DFT results

EAM (force field) predicts that MoPt2Au2 (P-3m1) (uniaxially strained by +2% along [1-100], zero transverse strain) (remark: without LO-TO splitting) has a top zone-centre optical mode of 184 cm^-1.
GGA-PBEsol predicts that MgScPt (I4mm) (at the lattice parameters of MgScNi) (remark: without LO-TO splitting) has a top zone-centre optical mode of 314 cm^-1.
r²SCAN gives Zr2Pd2AlSb (I-42d) (remark: without LO-TO splitting) a top zone-centre optical mode of 295 cm^-1.
GGA-PBEsol predicts that HgBe3S2Se2 (Pmm2) (biaxial ε∥ = -0.8%, (001) plane) (remark: without LO-TO splitting) has a top zone-centre optical mode of 602 cm^-1.
r²SCAN predicts that TiOsTe (F-43m) (remark: without LO-TO splitting) has a top zone-centre optical mode of 234 cm^-1.
MACE-MPA-0+D3(BJ) (machine-learned potential) gives LaLuCu2O2Te2 (P4mm) (remark: without LO-TO splitting) a top zone-centre optical mode of 430 cm^-1.
SevenNet-0+D3(BJ) (machine-learned potential) gives CO2 (P42/mnm) (4 GPa) (remark: without LO-TO splitting) a top zone-centre optical mode of 2331 cm^-1. Measurements on CO2 (alpha-CO2 (cubic), Pa-3) find a highest zone-centre phonon of 2344 cm⁻¹ (film, 65 K, infrared transmission spectroscopy).
LDA predicts that SO2 (P212121) (remark: without LO-TO splitting) has a top zone-centre optical mode of 1232 cm^-1. Measurements on SO2 (Aea2) find a highest zone-centre phonon of 1322 cm⁻¹ (infrared absorption).
HSE predicts that CdZn4Te5 (R3m) (remark: without LO-TO splitting) has a top zone-centre optical mode of 196 cm^-1.
GGA-PBEsol gives Sn2Si2CGe3 (Amm2) (uniaxially strained by -4.5% along [001], zero transverse strain) (remark: without LO-TO splitting) a top zone-centre optical mode of 538 cm^-1.
PET-OMat-S (machine-learned potential) predicts that YAu4In (Cmmm) (remark: without LO-TO splitting) has a top zone-centre optical mode of 165 cm^-1.
PET-OMat-S (machine-learned potential) gives CaReF6 (R-3) (biaxial ε∥ = +1%, (11-20) plane) (remark: without LO-TO splitting) a top zone-centre optical mode of 638 cm^-1.
GGA-PBEsol gives Cd3Be3Se4Te2 (P3m1) (remark: without LO-TO splitting) a top zone-centre optical mode of 539 cm^-1.
PET-OMat-S (machine-learned potential) predicts that CoPS (Pmn21) (remark: without LO-TO splitting) has a top zone-centre optical mode of 447 cm^-1.
r²SCAN gives TiMoC2 (R3m) (remark: without LO-TO splitting) a top zone-centre optical mode of 739 cm^-1.
GGA-PBEsol gives kesterite Cu2ZnSnSe4 (biaxial ε∥ = +0.5%, (100) plane) (remark: without LO-TO splitting) a top zone-centre optical mode of 221 cm^-1. In experiments on unstrained Cu2ZnSnSe4 (I-4), the highest zone-centre phonon is 236 cm⁻¹ (powder, Raman).
GGA-PBEsol gives Ta2VSi2Ge (Cmmm) (remark: without LO-TO splitting) a top zone-centre optical mode of 419 cm^-1.
r²SCAN gives Ta8AlGaGe2 (P422) (+2.4% biaxial strain in the (001) plane) (remark: without LO-TO splitting) a top zone-centre optical mode of 435 cm^-1.
r²SCAN predicts that Bi2CrAlO6 (R3) (on the lattice of Bi2CrGaO6) (remark: without LO-TO splitting) has a top zone-centre optical mode of 688 cm^-1.
GGA-PBEsol gives Li2AgBiBr6 (R3) (at the lattice parameters of Li2AgBiCl6) (remark: without LO-TO splitting) a top zone-centre optical mode of 340 cm^-1.
HSE gives Sr2NbO4 (I4/mmm) (at the lattice parameters of Ba2NbO4) (remark: without LO-TO splitting) a top zone-centre optical mode of 519 cm^-1.
r²SCAN predicts that EuGe2-type BaSi2 (shear strain of +1.8% between the [0001] and [1-100] directions) (remark: without LO-TO splitting) has a top zone-centre optical mode of 405 cm^-1. When BaSi2 (orthorhombic, Pnma) is measured, the highest zone-centre phonon is 486 cm⁻¹ (film, Raman microscopy).
PET-OMAD-S (machine-learned potential) gives LiZrRuAs (F-43m) (remark: without LO-TO splitting) a top zone-centre optical mode of 383 cm^-1.
r²SCAN gives ZrPtO4 (I41md) (remark: without LO-TO splitting) a top zone-centre optical mode of 765 cm^-1.
r²SCAN predicts that Ga4NP2Sb (P-4m2) (remark: without LO-TO splitting) has a top zone-centre optical mode of 439 cm^-1.
PET-OMAD-S (machine-learned potential) predicts that CdZn3S3Se (P3m1) (remark: without LO-TO splitting) has a top zone-centre optical mode of 334 cm^-1.
r²SCAN predicts that PbSnTeSe (P21/m) (remark: without LO-TO splitting) has a top zone-centre optical mode of 123 cm^-1.
MACE-MPA-0 (machine-learned potential) gives InZrCu4 (F-43m) (remark: without LO-TO splitting) a top zone-centre optical mode of 271 cm^-1.
r²SCAN gives RbK2ReO4 (I-4) (+1.6% biaxial strain in the (001) plane, other dimensions held) (remark: without LO-TO splitting) a top zone-centre optical mode of 852 cm^-1.
SevenNet-0 (machine-learned potential) gives Sr2ZnCdO2Se2 (Cm) (remark: without LO-TO splitting) a top zone-centre optical mode of 472 cm^-1.
r2SCAN+D3(BJ) gives HfTiSe2Te2 (Pm) (biaxial ε∥ = +1%, (100) plane) (remark: without LO-TO splitting) a top zone-centre optical mode of 265 cm^-1.
HSE06+D3(BJ) gives HfSnTe4 (P3m1) (remark: without LO-TO splitting) a top zone-centre optical mode of 215 cm^-1.